Computed values

| Compound | Functional | Result | experiment |
|---|---|---|---|
| CsCl-type TmZn | vdW-DF2 | K0 58 GPa | bulk modulus = 70.7 GPa (300 K) |
| apatite pentacalcium fluoride triphosphate | BLYP | calculated Eg (direct) 5.53 eV | - |